First-principles data

formula  space group  case  theory  volume [Å³ per atom]  measured
CaSnS2  P4/mmm  -3% biaxial strain in the (001) plane  r2SCAN+rVV10  22.3  -
Na₂WO₂F₄  C2/m, monoclinic  -  r²SCAN  15.0  Na2WO2F4 (Pbcn): volume = 13.99 Å³/atom (diffraction)